Computed values

[hybrid DFT (HSE06)] La2NbReN6 (Pc, No. 7): computed smallest direct band-gap energy Eg,dir = 1.66 eV
[hybrid DFT (HSE06)] Cs6InAs3 (P21/m, No. 11): computed smallest direct band-gap energy Eg,dir = 1.43 eV
[hybrid DFT (HSE06)] LiCaMgSiN3 (C2/m, No. 12): computed smallest direct band-gap energy Eg,dir = 4.63 eV
[hybrid DFT (HSE06)] CaNi2GaO6 (C2/m, No. 12): computed smallest direct band-gap energy Eg,dir = 0.70 eV
[hybrid DFT (HSE06)] CsAgCl2 (P3121): computed smallest direct band-gap energy Eg,dir = 3.81 eV
[hybrid DFT (HSE06)] BiOF (Pnma, No. 62): computed smallest direct band-gap energy Eg,dir = 4.66 eV, computed SOC-corrected band gap = 4.19 eV; vs measured: BiOF (P4/nmm): band gap = 3.64 eV (optical gap), optical gap = 3.67 eV (from a Tauc plot for an indirect gap, at an unstated temperature, by diffuse reflectance, on a powder)
[hybrid DFT (HSE06)] AlOCl (Pmmn, No. 59): computed smallest direct band-gap energy Eg,dir = 7.45 eV
[hybrid DFT (HSE06)] BaP2 (C2221, No. 20): computed smallest direct band-gap energy Eg,dir = 0.91 eV
[hybrid DFT (HSE06)] NaH2BS3O12 (P1): computed smallest direct band-gap energy Eg,dir = 8.47 eV
[r2SCAN+U] BiFe2F3 (C2): computed smallest direct band-gap energy Eg,dir = 0.60 eV
[hybrid DFT (HSE06)] Si2O3Br2 (P-4, No. 81): computed smallest direct band-gap energy Eg,dir = 6.28 eV
[DFT (r2SCAN)] KAgCuF6 (C2/c): computed smallest direct band-gap energy Eg,dir = 1.15 eV
[HSEsol] Cs2MgI4 (I4/mmm): computed smallest direct band-gap energy Eg,dir = 3.91 eV, computed SOC-corrected band gap = 3.41 eV, volumetric mass density = 4.23 g cm⁻³, energy relative to competing phases = 12 meV/atom
[hybrid DFT (HSE06)] Pr2O3 (C2/m) (remark: 4f levels left out): computed smallest direct band-gap energy Eg,dir = 5.19 eV
[DFT (r2SCAN)] ZnZrF6 (Fm-3m, No. 225): computed smallest direct band-gap energy Eg,dir = 6.80 eV
[hybrid DFT (HSE06)] double perovskite Sr2CuTeO6: computed smallest direct band-gap energy Eg,dir = 3.67 eV
[hybrid DFT (HSE06)] VSiO3 (R-3): computed smallest direct band-gap energy Eg,dir = 4.77 eV
[r2SCAN+rVV10] VN4Br2 (I4/mmm, No. 139): computed smallest direct band-gap energy Eg,dir = 0.14 eV
[HSEsol] Na3As (P63cm, No. 185): computed smallest direct band-gap energy Eg,dir = 0.72 eV, volumetric mass density = 2.45 g cm⁻³, energy relative to competing phases = -230 meV/atom; vs measured: Na3As (Na3As type, P63/mmc): density = 2.37 g/cm³ (X-ray density)
[hybrid DFT (HSE06)] Rb2NaLuF6 (Fm-3m): computed smallest direct band-gap energy Eg,dir = 8.50 eV, volumetric mass density = 4.61 g cm⁻³, energy relative to competing phases = -18 meV/atom
[DFT (PBE)] K2GeF6 (P-3m1): computed smallest direct band-gap energy Eg,dir = 5.86 eV
[hybrid DFT (HSE06)] KNaHgTe2 (P3m1): computed smallest direct band-gap energy Eg,dir = 0.61 eV
[hybrid DFT (HSE06)] PbBr3 (Fm-3m, No. 225): computed smallest direct band-gap energy Eg,dir = 0.70 eV, volumetric mass density = 4.07 g cm⁻³
[r2SCAN+rVV10] LiTiP2S6 (P312, No. 149): computed smallest direct band-gap energy Eg,dir = 0.71 eV